Computed values

| Crystal | Symmetry | System | measured | Theory | Calculated smallest valence-to-conduction band gap at the same k-point [eV] |
|---|---|---|---|---|---|
| B$_2$NP (11$\bar{2}$0) | P3m1 | film thickness 5.8 Å | - | HSE06@PBE | 1.838 |
| InGaAlSb$_3$ | Cm | - | - | DFT (r2SCAN) | 0.505 |
| cubic BaCl2 | Fm-3m | (110) surface, 7.7 Å film | - | DFT (r2SCAN) | 5.308 |
| InYAl2N4 | P3m1 | (11-20) surface, 8.5 Å film | - | PBE0@PBE | 3.047 |
| SbBr$_3$ (antimony(III) bromide) | R$\bar{3}$ | 2D sheet, number of layers: 4 | - | DFT (LDA) | 2.590 |
| rutile germanium(IV) oxide (1 0 1) | - | film thickness 4.8 Å | bulk GeO2 (rutile, P42/mnm): band gap 4.68 eV (10 K, optical absorption) | HSE06@PBE | 5.272 |
| TiO$_2$ (titanium(IV) oxide) | - | (101) surface slab, roughly 10 Å in thickness, outermost O sites occupied by S | - | DFT-PBE | 1.631 |
| InGaSe2 | P63mc | sheet, 3 layers | - | HSE06@PBE | 1.438 |
| Al$_3$P$_2$As | Imm2 | - | - | DFT-PBE | 1.598 |
| AlTaO4 | Pbcn | (010) surface, 11.3 Å film | - | PBE0@PBE | 6.133 |
| α-germanium(II) telluride | - | - | - | HSEsol | 1.061 |
| HgZnO$_2$ (11$\bar{2}$0) | P3m1 | film thickness 3.4 Å | - | PBE0+D3(BJ) | 4.348 |